1. c-BAs: revPBE theoretical smallest direct gap 3.284 eV; vs expt.: smallest direct gap 4.12 eV (zinc blende, 300 K, spectroscopic ellipsometry)
2. Al2AsSb (P-4m2), +2% biaxial strain in the (001) plane: HSE03 theoretical smallest direct gap 1.132 eV